| Formula | Symmetry | System | Method | Remark | Result | measured |
|---|---|---|---|---|---|---|
| tetragonal Ag6InSn | P4/mmm | - | SevenNet-0 (machine-learned potential) | - | energy of formation 0.0 eV/atom | - |
| tetragonal CsRbSn2I6 | P4/mmm | - | PBE | - | energy of formation -1.0 eV/atom | - |
| tetragonal RbCuTiN2 | P-4m2 | under uniaxial strain of -1.5% in the [100] direction | PBEsol | - | volume 16 Å³/atom | - |
| TaSbSe5 | I4mm | - | r2SCAN | - | density of states within about 0.2 eV of the Fermi level 0.449 states/eV per atom | - |
| In5AlP6 | Cm | -1% uniaxial strain along [001] | PBE+D3 | - | hole mass (harmonic mean over directions) 0.180 m_e | - |
| monoclinic MnCoNi6 | C2/m | under biaxial strain of +1% in the (001) plane | PBE | - | longest distance from Co to its first shell of neighbours 2.531 Å; strain normal to the (001) plane -0.933 % | - |
| tetragonal In4GaAs2P3 | I-4m2 | - | SevenNet-0 (machine-learned potential) | - | bulk modulus 55 GPa | - |
| GeSi4C5 | P3m1 | - | PET-OMAD-S (machine-learned potential) | - | shear modulus (Hill average) 167.9 GPa; Young's modulus (Hill average) 396.0 GPa; elastic constant C11 454.7 GPa; elastic constant C12 104.2 GPa; elastic constant C13 57.20 GPa; elastic constant C33 506.7 GPa | - |
| tetragonal LaMnGa2 | P4/mmm | - | PBE | doubtful: it includes the strain energy of another functional's geometry | energy of formation -0.2 eV/atom | - |
| orthorhombic AuSn8Sb | C222 | at p = 2 GPa | PBE | - | volume 27 Å³/atom | - |
| tetragonal Ge3C | P-4m2 | - | optB86b-vdW | - | volume 18 Å³/atom | - |
| tetragonal lead(II) titanate | P4mm | under biaxial strain of +2% in the (001) plane | PBE | - | computed band gap 1.7 eV | - |
| orthorhombic TiC2O6 | C222 | - | PBEsol | - | mean electron mass 1.87 m_e | - |
| orthorhombic NiSi (nickel monosilicide) | Pmmn | - | LAK | doubtful: it includes the strain energy of another functional's geometry | energy relative to the Pnma structure 23.29 meV/atom | - |
| hexagonal CuAl | P-6m2 | - | rVV10 | - | volume 14 Å³/atom | CuAl (C2/m): volume = 14.03 Å³/atom (diffraction) |
| cubic CaCuH3 | Pm-3m | - | r2SCAN | - | density of states within about 0.2 eV of the Fermi level 0.033 states/eV per atom | - |